Computed values

Calculations on PbCu2O2 (space group C2/c) (temperature: 300) with Boltzmann equation in PET-MAD, on a structure that the potential relaxed and DFT didn't yield a mean lattice thermal conductivity at 300 K by the Boltzmann equation in a learned potential of 3.04 W/(m K), a lattice thermal conductivity in its best direction at 300 K by the Boltzmann equation in a learned potential of 3.70 W/(m K), a lattice thermal conductivity in its worst direction at 300 K by the Boltzmann equation in a learned potential of 2.54 W/(m K), a ratio of the best direction's lattice thermal conductivity to the worst's at 300 K by the Boltzmann equation in a learned potential of 1.45, a mean lattice thermal conductivity with one isotope of each element at 300 K by the Boltzmann equation in a learned potential of 3.06 W/(m K) and a mean width of the phonons, as a share of their frequency, at 300 K by the Boltzmann equation in a learned potential of 2.01 %. Calculations on rhombohedral Ca$_3$ZnAl$_6$O$_{13}$ (space group R3m) with r2SCAN, Reuss's bound at 300 K yield a Reuss bulk modulus at 300 K by r2SCAN of 102.0 GPa. Calculations on the (110) surface of tetragonal Li$_{13}$Cr$_3$Mn$_2$Si$_{10}$HF$_{10}$ (space group P4mm) (no spin) with r²SCAN yield a surface energy of 0.97 J/m². With r2SCAN+U, we obtain for monoclinic Ca$_3$LaTaV$_2$WO$_{12}$ (space group P2$_1$) a formation energy of -3.08 eV per atom. With r²SCAN, we obtain for orthorhombic Cu$_3$Zn$_2$Ga (space group Pmma) a spin polarisation of the current, negative for the minority spin of 0.00 %, a lowest plasma frequency of any direction of 7.74 eV, a highest plasma frequency of any direction of 8.72 eV, a resistivity times mean free path of 8.9 10⁻¹⁶ Ω m², a resistivity times mean free path, along the best axis of 8.0 10⁻¹⁶ Ω m² and a resistivity times mean free path, along the worst axis of 9.7 10⁻¹⁶ Ω m². With r²SCAN, we obtain for the (10$\bar{1}$0) surface of D019 Ti$_3$In a surface energy of 1.80 J/m². In experiments on MoTe2 (P21/m), the formation enthalpy is -84 kJ/mol (powder, 298.15 K, quoted from O'Hare and Hope). With HSE06+D3, we obtain for hexagonal MoTe$_2$ (space group P6$_3$/mmc) a formation energy of -0.34 eV per atom. Calculations on the (001) surface of Ta2PtSe2 (space group I4/mmm) with r2SCAN+rVV10 yield a work function of 4.94 eV. Calculations on cubic Be$_3$P$_2$ (space group P2$_1$3) (temperature: 300, bands: hse06, carriers: electrons, doping: 19) with AMSET without the carriers' screening of phonons (r2SCAN's bands fitted to HSE06's, with spin-orbit coupling) yield a mobility of electrons at 300 K by AMSET of 138 cm²/(V s), a mobility of electrons at 300 K by AMSET along the second-best axis of 138 cm²/(V s), a share of polar phonons in the pure crystal's scattering of electrons at 300 K of 65 %, a rate at which polar phonons scatter electrons in the pure crystal at 300 K of 12.0 per ps, a mobility with 10¹⁹ electrons per cm³ at 300 K by AMSET of 64 cm²/(V s) and a conductivity with 10¹⁹ electrons per cm³ at 300 K by AMSET of 102 S/cm. Calculations on trigonal NiO (space group P$\bar{3}$m1) with r2SCAN+U yield a net magnetic moment of 0.00 μB per atom. Calculations on orthorhombic PbVO$_3$ (space group Imma) with r2SCAN+U yield a largest atomic moment of 0.70 μB, a magnetisation of 0.00 T and a lead of parallel spins over the best other order of -1 meV per magnetic atom. With r²SCAN, we obtain for monoclinic Nb$_2$VMo$_2$ReAl$_2$ (space group C2) (wavelength: 633, thickness: 10) a yellowness b* of -2, a chroma C* of 2, a share of sunlight that a flat surface absorbs of 39 %, a transmittance of daylight through a film 10 nm thick of 16 %, a width of the hyperbolic range of photon energy of 0.00 eV and a contrast of the reflectance between polarisations at 633 nm of 5 points.